{"compound": "potassium bromide (K2Br3)", "space_group": "R-3c", "method": "PBE", "remark": "doubtful: it relaxed to a cell whose proportions differ from the given one's by over 8%", "heat of formation [eV atom⁻¹]": -1.3}
{"compound": "titanium germanide (TiGe)", "space_group": "F-43m", "experiment": "TiGe (orthorhombic, Pmm2): density 5.86 g/cm³", "method": "PBEsol", "volumetric mass density [g/cm^3]": 4.185, "mean distance to the closest neighbouring atom [angstrom]": 2.495, "cell parameter a [angstrom]": 5.762, "minimum distance from Ti to any other atom [angstrom]": 2.495}
{"compound": "Al3PAs2", "space_group": "P3m1", "method": "GFN1-xTB (tight binding)", "elastic stiffness c44 [GPa]": 26.48, "νH": 0.303, "empirically estimated Vickers hardness [GPa]": 4.690, "polycrystalline longitudinal elastic wave velocity vl [km s⁻¹]": 5.710, "transverse sound velocity vt of the polycrystalline aggregate [km s⁻¹]": 3.037, "Debye temperature ΘD from the average sound velocity [K]": 363.3}
{"compound": "La2SO6", "space_group": "C2/c", "system": "+1.6% biaxial strain in the (010) plane, other dimensions held", "method": "PBE", "energy relative to the unstrained structure [meV per atom]": 4.186, "average in-plane stress (σxx + σyy)/2 (tensile > 0) [GPa]": 3.315}
{"compound": "SrSnF2I2", "system": "ultrathin sheet, on the lattice of CaSnF2I2", "method": "LDA", "mean distance to the closest neighbouring atom [angstrom]": 2.704, "vertical distance between the top and bottom atoms [angstrom]": 6.181, "⟨d⟩ from the Sr site to its 4 NNs [angstrom]": 2.422}
{"compound": "B20 NiSi", "system": "-1.2% biaxial strain in the (001) plane", "experiment": "unstrained NiSi (Pnma): volume 12.09 Å³/atom (diffraction)", "method": "PBEsol", "V/N [Å³/atom]": 11}
{"compound": "Sc4TiN4P", "space_group": "Cm", "method": "MACE-MPA-0 (machine-learned potential)", "K0 [GPa]": 133}
{"compound": "beta-InSe", "space_group": "P6_3/mmc", "method": "PBE+D3(BJ)", "V/N [Å³/atom]": 29}